DFT results

Crystal, Symmetry, System, Theory, Remark, Result, measured
YScAlN3, Imm2, at 12 GPa, GGA-PBEsol, -, longest N–X distance (X = first-shell neighbor) 2.321 angstrom; volume change -5.292 %, -
Mo₃VS₈, P-6m2, -, LDA (VWN), -, average DOS within approximately ±0.4 eV of the Fermi level 0.210 states/eV per atom; maximum local spin moment 0.001 Bohr magnetons, -
InGaAlAs₃, P3m1, -, r2SCAN+D3(BJ), -, elastic constant C33 147.0 GPa; elastic constant C44 34.83 GPa; VRH Poisson's ratio 0.265; empirical-model Hv 5.941 GPa; vL (polycrystal) 4.972 km s⁻¹; polycrystalline shear wave velocity 2.813 km s⁻¹, -
WSi2, Fm-3m, -, GGA-PBEsol, -, average DOS within approximately ±0.2 eV of the Fermi level 0.826 states/eV per atom, -
Pb2HfSnO6, I4mm, -, mBJ, -, effective mass of electrons 0.37 m_e, -
InGaSeTe, C2, -, rSCAN, doubtful: it includes the strain energy of another functional's geometry, heat of formation -0.41 eV per atom, -
1T-TaTe2, P-3m1, -, r2SCAN+rVV10, -, average DOS within approximately ±0.2 eV of the Fermi level 0.539 states/eV per atom; average Fermi velocity 5.768 10⁵ m/s, -
Ba2SrHf3O9, P4/mmm, -, SevenNet-l3i5 (machine-learned potential), -, Voigt–Reuss–Hill shear modulus 96.99 GPa; aggregate Young's modulus Y (VRH) 242.0 GPa; elastic constant C11 317.1 GPa; elastic constant C12 81.96 GPa; elastic constant C13 80.59 GPa; elastic constant C33 316.7 GPa, -
fluorite-type Al₂Cu, -, -, rev-vdW-DF2, -, average DOS within approximately ±0.2 eV of the Fermi level 0.283 states/eV per atom; average Fermi velocity 11.52 10⁵ m/s; Voigt–Reuss–Hill shear modulus 54.31 GPa; aggregate Young's modulus Y (VRH) 136.5 GPa; elastic constant C11 154.1 GPa; elastic constant C12 63.25 GPa, "Al2Cu (I4/mcm): shear modulus 41.4 GPa (4.2 K, ultrasonic pulse-echo); Al2Cu (body-centred tetragonal, I4/mcm): Young's modulus 105 GPa"
LuAuGe, P63mc, -, GGA-PBE, -, atomic volume 20.5 Å3/atom, volume 19.68 Å³/atom (diffraction)
V₆RuGe, Pm-3, -, MACE-MPA-0 (machine-learned potential), -, vL (polycrystal) 6.402 km s⁻¹; polycrystalline shear wave velocity 3.370 km s⁻¹; Debye temperature from elastic constants 474.3 K, -
V₃S₄Se₂, P-3m1, uniaxial [11-20] strain of +1%, DFT-LDA, doubtful, magnetic moment per atom 0.00 μB/atom, -
Th2S3-type Ti₂O₃, -, biaxially strained by +1% in the (001) plane, SevenNet-0 (machine-learned potential), -, atomic volume 9.3 Å3/atom, unstrained Ti2O3 (R-3c): volume 10.44 Å³/atom (diffraction)
HfZrTiN₃, P3m1, biaxially strained by -0.8% in the (0001) plane, GGA-PBEsol, -, average DOS within approximately ±0.4 eV of the Fermi level 0.336 states/eV per atom; strain energy per atom 2.230 meV/atom; avg. in-plane stress (+ = tension) -4.116 GPa, -
Sr₃Ru₂O₅Br₂, I4/mmm, biaxially strained by -1.5% in the (001) plane, PET-OMAD-S (machine-learned potential), -, atomic volume 17.1 Å3/atom, -
ordered ZnSe₀.₅Te₀.₅, R3m, biaxially strained by +0.5% in the (0001) plane, HSE06@PBE, -, theoretical energy gap 1.41 eV, "unstrained ZnSe0.5Te0.5 (alloy, F-43m): band gap 2.12 eV"
Mn₂FePd₃, Cmmm, shear strain of +3.6% between the [100] and [001] directions, LAK, -, magnetic moment per atom 2.00 μB/atom, -
rock salt InTe, -, biaxially strained by +0.5% in the (001) plane, SevenNet-0 (machine-learned potential), -, lowest zone-center optical phonon frequency (negative if imaginary) 44.10 cm⁻¹, -
WCr₃O₁₂, Pm, biaxially strained by -1.5% in the (001) plane, rVV10, -, length of lattice vector a 4.052 angstrom; unit cell dimension b 3.471 angstrom; lattice parameter c 13.81 angstrom; volumetric mass density 4.545 g/cm³; mean nearest-neighbour (NN) spacing 1.686 angstrom; d_min(W–first shell) 1.716 angstrom, -
Ga₃ScO₆, R3, with the lattice vectors of Ga₃AlO₆, MACE-MPA-0 (machine-learned potential), -, bulk modulus 269 GPa, -
ordered PbSe₀.₄Te₀.₆, C2/m, biaxially strained by -1% in the (001) plane, GGA-PBEsol, -, longest Te–X distance (X = first-shell neighbor) 3.244 angstrom; strain component in the direction normal to (001) 0.628 %, -
AlBN₂, Pmm2, -, PBE0, -, theoretical energy gap 4.37 eV, -
SrTiO3, P63/mmc, -, GGA-PBEsol, -, length of lattice vector a 5.549 angstrom; lattice parameter c 13.69 angstrom; volumetric mass density 5.005 g/cm³; mean nearest-neighbour (NN) spacing 2.074 angstrom, SrTiO3 (Pm-3m): density 5.13 g/cm³ (synthetic)
ordered Fe₃Ge₀.₅Si₀.₅, P4/mmm, biaxially strained by -1% in the (001) plane, GGA-PBEsol, -, average DOS within approximately ±0.2 eV of the Fermi level 0.825 states/eV per atom; spin polarization near EF -58.83 %; maximum local spin moment 2.098 Bohr magnetons; strain energy per atom 1.121 meV/atom; avg. in-plane stress (+ = tension) -1.678 GPa, -
MnZnSnO₄, Pnma, -, PBE+U, -, heat of formation -1.83 eV per atom, -
cubic Laves phase LuAl2, Fd-3m, -, GGA-PBE, -, atomic volume 19.4 Å3/atom, -
CdI2-type PdTe₂, -, 8 GPa, r²SCAN, -, length of lattice vector a 3.977 angstrom; lattice parameter c 4.938 angstrom; volumetric mass density 8.876 g/cm³; mean nearest-neighbour (NN) spacing 2.674 angstrom; d_min(Te–first shell) 2.674 angstrom; longest Te–X distance (X = first-shell neighbor) 2.674 angstrom, "PdTe2 (Cd(OH)2 (C6) type, P-3m1) at ambient pressure: density 8.3 g/cm³ (single crystal, X-ray density); PdTe2 (P-3m1) at ambient pressure: a = 4.037, c = 5.13 Å (X-ray diffraction)"
NaCuCdTe₂, P-4m2, -, GGA-PBE, -, effective mass of electrons 0.06 m_e, -
HgBr2, P42/nmc, -, rev-vdW-DF2, -, atomic volume 33.2 Å3/atom, HgBr2 (Cmc21): volume 32.73 Å³/atom (diffraction)
WMo3S6Se2, Pm, -, GFN1-xTB (tight binding), doubtful: it relaxed to a cell whose proportions differ from the given one's by over 8%, effective mass of electrons 0.90 m_e, -
ZrAg5Sn2, Pmm2, +1% biaxial strain in the (100) plane, r²SCAN, -, average DOS within approximately ±0.2 eV of the Fermi level 0.416 states/eV per atom; strain energy per atom 1.497 meV/atom; avg. in-plane stress (+ = tension) 1.273 GPa, -
MgMnCo2Ag2, P21/m, -, SevenNet-l3i5 (machine-learned potential), -, lowest zone-center optical phonon frequency (negative if imaginary) 59.72 cm⁻¹, -